Simulation summary

Q: What does r²SCAN+rVV10 give for RbCoMn3O8 (space group R-3m, #166)?
A: The G is 34 GPa and the Young's modulus is 87 GPa.

Experimentally, PdSbTe (P213) has a volume of 23.27 Å³/atom (diffraction).
Task: estimate the PBE result for ullmannite-type PdSbTe.
Answer: cell volume per atom 24.4 Å3/atom